First-principles data

Compound, Space group, System, Functional, Remark, Result, experimental value
layered perovskite neodymium dititanate, -, -, revPBE, "of the electrons alone, at long wavelengths", refractive index 2.31; birefringence 0.134, -
211 MAX phase Nb2AlC, -, -, vdW-DF-cx, -, longitudinal wave velocity vl 7.28 km/s; shear sound velocity 4.30 km/s; characteristic Debye temperature Θ 581 K, "longitudinal speed of sound 7.125 km/s (polycrystal, ultrasonic speeds of sound), transverse speed of sound 4306 m/s (211 MAX phase), Debye temperature 540 K (211 MAX phase, calorimetric)"
rock-salt lanthanum monoselenide, No. 225, -, BLYP, -, lattice constant a 6.225 angstrom, a = 6.067 Å (fcc)
cubic ytterbium, No. 225, -, r²SCANh, -, mean atomic volume 37.8 Å3/atom, Yb (P63/mmc): volume 41.63 Å³/atom (diffraction)
cubic europium(II) titanate, No. 221, -, r²SCAN0, -, computed Eg^dir 1.56 eV, -
La3CuO2S3, Pnma, on the r2SCAN structure, r²SCANh, -, computed Eg 1.81 eV, -
delafossite LaCuO2, -, -, rVV10, -, mean atomic volume 18.6 Å3/atom, volume 18.10 Å³/atom (diffraction)
cubic TiRh3, No. 221, -, revTPSS, -, lattice constant a 3.805 angstrom, a = 3.823 Å (L1_2)